{"formula": "tetragonal AgBaTeF", "sg": "P4/nmm", "xc": "r²SCAN+rVV10", "E_f [eV atom⁻¹]": -2.21}
{"formula": "o-CsCu5S3", "xc": "PBE", "atomic volume [Å^3/atom]": 19.3, "experiment": "volume = 18.95 Å³/atom (300 K, diffraction)"}
{"formula": "Mo3Mn4Al", "sg": "R-3m", "xc": "r²SCAN", "net magnetization [μB/atom]": 1.02}
{"formula": "tetragonal Co2Pd2Pt6Si", "sg": "P4/mmm", "xc": "r²SCAN", "net magnetization [μB/atom]": 0.57}
{"formula": "KNiCrF6", "sg": "P2/m", "xc": "r²SCAN+U+rVV10", "theoretical density [g/cm3]": 3.67, "energy relative to the most stable decomposition products [meV per atom]": 33}
{"formula": "rhombohedral Li3AuC4", "sg": "R-3m", "xc": "r²SCAN", "theoretical density [g/cm3]": 4.03, "energy relative to the most stable decomposition products [meV per atom]": 326, "cohesive energy [eV atom⁻¹]": 4.70}
{"formula": "monoclinic K2NiPtO6", "sg": "C2/c", "xc": "r²SCAN+U", "net magnetization [μB/atom]": 0.00}
{"formula": "tetragonal K3BiCl6", "sg": "P42/m", "xc": "r²SCAN+rVV10", "net magnetization [μB/atom]": 0.00}
{"formula": "EuTiO3Cl", "sg": "C2/m", "xc": "PBEsol", "f → unoccupied band transition energy within Hubbard-I [eV]": 8.5}
{"formula": "BiPO4", "sg": "P21/m", "xc": "DD-r²SCANH with spin-orbit coupling", "computed band gap E_g [eV]": 5.79, "experiment": "optical gap = 4.2 eV (from a Tauc plot for an indirect gap, at an unstated temperature, by diffuse reflectance, on a powder)"}
{"formula": "zeta-vanadium pentoxide", "xc": "r²SCAN+U", "net magnetization [μB/atom]": 0.00}
{"formula": "rhombohedral KZn4SbAs2", "sg": "R-3m", "xc": "r²SCAN", "E_f [eV atom⁻¹]": -0.33}
{"formula": "monoclinic manganese(III) fluoride (MnF3)", "sg": "C2/c", "case": "element: Li", "xc": "r²SCAN+U", "computed bandgap of the Li-filled structure [eV]": 0.92}
{"formula": "orthorhombic arsenic nitride (AsN)", "sg": "Pca21", "xc": "HSE06", "computed minimum vertical gap between the valence and conduction bands [eV]": 2.35}
{"formula": "cubic ReOs4Al3", "sg": "Im-3m", "xc": "r²SCAN", "shear modulus [GPa]": 143, "Young's modulus [GPa]": 369}
{"formula": "ZrTa2Te6", "sg": "P-31m", "xc": "r²SCAN+D4", "E_f [eV atom⁻¹]": -0.60}
{"formula": "orthorhombic iron(II) sulfide (FeS)", "sg": "Pnma", "xc": "r²SCAN", "theoretical density [g/cm3]": 3.79, "cohesive energy [eV atom⁻¹]": 4.31, "total density of states (TDOS) at E_F [per eV per atom]": 0.511, "experiment": "FeS (NiAs type, P63/mmc): cohesive energy = 4.14 eV per atom; FeS (troilite, P-62c): density = 4.83 g/cm³ (at STP)"}
{"formula": "tetragonal LiVCl2F4", "sg": "I4/mmm", "xc": "r²SCAN+rVV10", "net magnetization [μB/atom]": 0.00}
{"formula": "KNiAlF6", "sg": "Imma", "xc": "r²SCAN+rVV10", "computed minimum vertical gap between the valence and conduction bands [eV]": 3.44}
{"formula": "Rb2SnAs2", "sg": "Ibam", "xc": "HSEsol", "computed band gap E_g [eV]": 1.50}
{"formula": "cubic ThCo4Sb", "sg": "F-43m", "xc": "r²SCAN", "theoretical density [g/cm3]": 10.21, "cohesive energy [eV atom⁻¹]": 4.50}
{"formula": "rhombohedral RbBiO2", "sg": "R-3m", "xc": "HSE06", "computed minimum vertical gap between the valence and conduction bands [eV]": 2.70}
{"formula": "monoclinic NaVSe2", "sg": "P2/c", "xc": "PBE", "E_f [eV atom⁻¹]": -0.87}
{"formula": "trigonal Cs4Co2Al2O9", "sg": "P-3", "xc": "r²SCAN+U", "E_f [eV atom⁻¹]": -1.95}
{"formula": "FrFeSn2O6", "sg": "P2/c", "xc": "r²SCAN+U", "remark": "the magnetic order is undecided", "net magnetization [μB/atom]": 0.50}
{"formula": "cubic BaRhSb", "sg": "P213", "xc": "r²SCAN", "E_f [eV atom⁻¹]": -0.91}
{"formula": "monoclinic AgAuF8", "sg": "C2", "xc": "PBE", "net magnetization [μB/atom]": 0.00}
{"formula": "monoclinic KCrV3O5", "sg": "Pm", "xc": "r²SCAN+U", "theoretical density [g/cm3]": 4.89, "energy relative to the most stable decomposition products [meV per atom]": 83}
{"formula": "WCl3", "sg": "Pm-3m", "xc": "r²SCAN+U", "atomic volume [Å^3/atom]": 29.7}
{"formula": "triclinic Tl2CrTiCl6", "sg": "P1", "xc": "r²SCAN", "atomic volume [Å^3/atom]": 26.2}
{"formula": "monoclinic sodium hexafluoroyttrate (Na3YF6)", "sg": "P21/c", "xc": "PBE", "atomic volume [Å^3/atom]": 15.0}
{"formula": "triclinic BaPbGa2S6", "sg": "P1", "xc": "r²SCAN", "theoretical density [g/cm3]": 4.42, "energy relative to the most stable decomposition products [meV per atom]": 129, "cohesive energy [eV atom⁻¹]": 3.81}